Crystal, Symmetry, System, Functional, Result, measured
Zn2InAlO5, P6_3/mmc, (0001)-plane biaxial strain: +1%, r²SCAN, lattice constant a 3.282 Å; lattice constant c 22.16 Å; density 5.666 g/cm³; mean distance to the nearest neighbour 1.948 Å; shortest distance from Al to its first shell of neighbours 1.869 Å; longest distance from Al to its first shell of neighbours 1.895 Å, "unstrained Zn2InAlO5 ((1,2)-type, P63/mmc): a = 3.295, c = 22.56 Å"
In3Ga2Sb5, R3m, (0001)-plane biaxial strain: -2%, MACE-MPA-0 (machine-learned potential), volume 32.7 Å³ per atom, -
WSTe, -, two-dimensional crystal, GGA-PBE, lattice constant a 3.366 Å; mean distance to the nearest neighbour 2.538 Å; height between the outermost atoms 3.393 Å; shortest distance from W to its first shell of neighbours 2.443 Å; longest distance from W to its first shell of neighbours 2.727 Å, -
Al3P2As, P3m1, -, LDA, calculated smallest direct gap 2.380 eV, -
B2S2Te, I41md, at 4.5 GPa, GGA-PBEsol, hole mass (harmonic mean over directions) 0.406 m_e, -
CaHfAg7Hg3, Pm, -, GGA-PBEsol, volume 19.0 Å³ per atom, -
GeSiO4, P2_1, uniaxial strain ε = +1% along [100], PET-OMat-S (machine-learned potential), "energy relative to the unstrained cell 0.252 meV/atom; uniaxial stress, positive in tension 0.534 GPa", -
W4SeS7, Cm, (100)-plane biaxial strain: -3.6%, PBE0@PBE, calculated smallest direct gap 2.412 eV, -
Co2PdNiGe4, Pm, (001)-plane biaxial strain: +1.5%, r²SCAN, calculated band gap 0.00 eV, -
TiGeSi, Fdd2, -, LDA, longest distance from Ge to its first shell of neighbours 2.787 Å, -
Ge5SnN8, I-4, -, PET-MAD-S 1.6 (machine-learned potential), bulk modulus 187 GPa, -
cubic strontium titanate, -, uniaxial strain ε = +0.5% along [001], GW (G0W0 from PBE), calculated smallest direct gap 3.539 eV, unstrained SrTiO3 (Pm-3m): smallest direct gap 3.85 eV (spectroscopic ellipsometry at room temperature)